First-principles data

r²SCAN+rVV10 run on In1 La2 Se1 in Cmcm finished: atomic volume = 30.5 Å³ per atom
r2SCAN run on In2 Ir2 La5 in Cmce finished: atomic volume = 29.6 Å³ per atom
r²SCAN+rVV10 run on Fr2LiCmI6 in Fm-3m finished: atomic volume = 43.0 Å³ per atom
r²SCAN+rVV10 run on Hg1 P15 in P-1 finished: atomic volume = 20.9 Å³ per atom
r2SCAN run on In2 Mg7 Rh2 in Immm finished: atomic volume = 19.7 Å³ per atom
r2SCAN run on Ir1 Mn2 Pt9 in P4/mmm finished: atomic volume = 15.0 Å³ per atom
r²SCAN+rVV10 run on Cl3 I6 Rb3 Sb2 in P-3m1 finished: atomic volume = 39.8 Å³ per atom
r²SCAN+rVV10 run on Bi2 Na3 Sc1 Te6 in C2/m finished: atomic volume = 31.1 Å³ per atom
r2SCAN run on Ru6 Sn1 Ti5 in Immm finished: atomic volume = 14.7 Å³ per atom
r2SCAN run on Am1 Ba1 Ga4 O8 in Imm2 finished: atomic volume = 14.7 Å³ per atom
r2SCAN run on Ir1 Ni1 in Pmma finished: atomic volume = 12.4 Å³ per atom
r²SCAN+U run on NiFePa2O8 in I-4 finished: atomic volume = 12.0 Å³ per atom
r2SCAN run on Ba3 Pd9 Sn2 in Immm finished: atomic volume = 23.1 Å³ per atom
r2SCAN run on Au14 Cr1 In1 in Amm2 finished: atomic volume = 17.7 Å³ per atom
r2SCAN run on Hf2 Ni4 Si4 Ti1 in Immm finished: atomic volume = 13.6 Å³ per atom
r2SCAN run on Ba3 Mg1 O9 Sb2 in P-3m1 finished: atomic volume = 13.7 Å³ per atom; vs measured: Ba3 Mg1 O9 Sb2 (P63/mmc): volume = 14.21 Å³/atom (diffraction)